First-principles data

C16 Zr2Fe; DFT (r2SCAN); formation energy from the elements: 0.01 eV/atom
rhombohedral Ba3SiO (R-3c); hybrid DFT (HSE06); theoretical smallest valence-to-conduction band separation at the same k-point: 0.44 eV; theoretical energy gap including spin-orbit interaction: 0.43 eV; vs lab value: Ba3SiO (orthorhombic inverse perovskite, Pnma): band gap 0.62 eV (ceramic, 300 K, diffuse reflectance)
trigonal Ga2AlP3 (P3m1); G₀W₀@r2SCAN; theoretical E_g,dir − E_g (G0W0, no excitonic effects): 0.52 eV
GaPSe2S2 (C2); r2SCAN+rVV10; theoretical bandgap: 1.99 eV
tetragonal Be4V2O9 (P-4); DFT (r2SCAN); magnetic moment per atom: 0.00 μB/atom